DFT results

As measured, ZrO2 (tetragonal, P42/nmc) has a mean surface energy of 0.9 J/m² (powder, nanostructure, surface enthalpy, nanocrystalline, area from XRD crystallite size, oxide melt solution calorimetry). With MACE-MPA-0 (machine-learned potential), we obtain for the (100) surface of tetragonal zirconium(IV) oxide (ZrO2) (P4_2/nmc, tetragonal) (slab thickness = 14.3 Å) a surface energy γ of 0.80 J/m^2. With DFT (PBE), we obtain for the orthorhombic FeMoAs2(100) surface (Pmn2_1, orthorhombic) (slab thickness = 5.0 Å) a near-Fermi-level density of states (DOS, window half-width ≈ 0.2 eV) of 0.582 states/eV per atom, a spin polarization P close to the Fermi level of -4.89 % and a largest atomic spin magnetic moment of 1.270 μ_B. Calculations on Va_Si[0] in monoclinic Y2GeSiO7 (Cm, monoclinic) (55-atom simulation cell) with DFT (PBEsol) yield an average outward movement of the atoms coordinating the defect site of 0.142 Å and a maximum host-atom displacement of 0.593 Å. Calculations on a sheet of ZrSSe (P3m1) (1 layer) with GLLB-SC yield a me* of 0.45 mₑ. Calculations on monoclinic W2SeS3 (Cm, monoclinic) with PET-OMat-S+D3(BJ) (machine-learned potential) yield a cell volume per atom of 18.2 Å³ per atom. With PET-OMat-S (machine-learned potential), we obtain for hexagonal CsHfBr3 (P6_3/mmc, hexagonal) a c44 of 8.36 GPa, a frequency of the highest optical mode at Γ in the computed cell of 174.4 1/cm, a Poisson's ratio (Hill) of 0.254, a longitudinal sound speed in the polycrystalline material of 2.252 km s⁻¹, a polycrystalline transverse sound velocity of 1.293 km s⁻¹ and a Debye temperature ΘD from the average sound velocity of 131.1 K. With DFT (PBE), we obtain for Va_Cu[0] (next to 9 Cu and 3 Zn) in hexagonal Cu3Zn (P-6m2, hexagonal) (36-atom simulation cell) a near-Fermi-level density of states (DOS, window half-width ≈ 0.4 eV) of 0.308 states/eV per atom. Calculations on the rhombohedral HfTaC2(11-20) surface (R-3m, rhombohedral) (slab thickness = 8.0 Å) with DFT (PBE) (remark: doubtful: it includes the strain energy of another functional's geometry) yield a surface energy γ of 3.52 J/m^2. Calculations on Ta substituting for Zr in Hf2ZrTi2N5 (R3m) (1 in 4) with DFT-LDA yield a near-Fermi-level density of states (DOS, window half-width ≈ 0.4 eV) of 0.338 states/eV per atom. Experiment gives SnSSe (alloy, P-3m1) a band gap of 1.59 eV (nanostructure, diffuse reflectance). With HSE06@PBE, we obtain for a sheet of trigonal SnSSe (P3m1, trigonal) (3L) a computed bandgap energy of 1.33 eV. Calculations on the hexagonal Ti4CoAlN2(11-20) surface (P-6m2, hexagonal) (slab thickness = 4.4 Å) with DFT (PBEsol) yield a near-Fermi-level density of states (DOS, window half-width ≈ 0.2 eV) of 0.705 states/eV per atom, a spin polarization P close to the Fermi level of -19.53 % and a largest atomic spin magnetic moment of 0.836 μ_B. Calculations on the (010) surface of PbZrS3 (Pnma) (3.7 Å film) with DFT-LDA yield an ionization potential of 6.36 eV. Experiment gives the (110) surface of ZnSe (F-43m) an ionisation energy of 6.82 eV ((110) face). With DFT (PBE), we obtain for the zinc-blende ZnSe(110) surface (slab thickness = 6.0 Å) an ionization potential of 5.55 eV. With DFT-LDA, we obtain for the rhombohedral CdZnS2(11-20) surface (R3m, rhombohedral) (slab thickness = 7.9 Å) an ionization potential of 6.30 eV. Calculations on Mg_i[0] in trigonal Mg6S5Se (P3m1, trigonal) (36-atom simulation cell) with DFT (PBEsol) yield a maximum host-atom displacement of 0.434 Å. In the lab, TiO2 (rutile, P42/mnm) shows an electron affinity of 4 eV. With r2SCAN meta-GGA, we obtain for the (110) surface of rutile TiO2 (P42/mnm) (9.7 Å film) a CBM depth below vacuum of 5.95 eV. In experiments on bulk PdSe2 (layered pentagonal, Pbca), the band gap is 0.5 eV (optical transmission and reflection). Calculations on the pyrite-type palladium diselenide(100) surface (slab thickness = 9.3 Å) with r2SCAN meta-GGA yield a computed bandgap energy of 0.00 eV. Calculations on orthorhombic lead zirconate titanate 50/50 (Pb2ZrTiO6) (Pmm2, orthorhombic) with DFT (PBE) yield a computed largest Eg near the Fermi energy of 2.398 eV and a computed HOMO-LUMO gap of 2.398 eV. With DFT (PBEsol), we obtain for Va_Zn[0] in tetragonal K3ZnH5 (I4/mcm, tetragonal) (36-site supercell, all Δμ = 0 relative to the elemental phases) a formation energy E_f of 3.19 eV. With AM05, we obtain for Zn substituting for Ge in Co3PdGeSi3 (R3) (1 in 4) a near-Fermi-level density of states (DOS, window half-width ≈ 0.4 eV) of 0.329 states/eV per atom. Calculations on the trigonal Ga2PAs(11-20) surface (P3m1, trigonal) (slab thickness = 3.9 Å) with HSE06@PBE yield a CBM depth below vacuum of 3.50 eV. Calculations on Ta_Nb[0] in hexagonal TaNbN2 (P-6m2, hexagonal) (36-atom simulation cell) with DFT (PBEsol) yield a near-Fermi-level density of states (DOS, window half-width ≈ 0.4 eV) of 0.087 states/eV per atom. Calculations on 1T-TaSe2 (P-3m1) (under -3% of biaxial strain in the (0001) plane) with DFT (PBE) yield a near-Fermi-level density of states (DOS, window half-width ≈ 0.4 eV) of 0.440 states/eV per atom. With DFT (PBE), we obtain for a (110) film of caesium iodide (CsI) (about 11 Å thick, with potassium in place of the outermost cesium) a CBM depth below vacuum of 2.11 eV.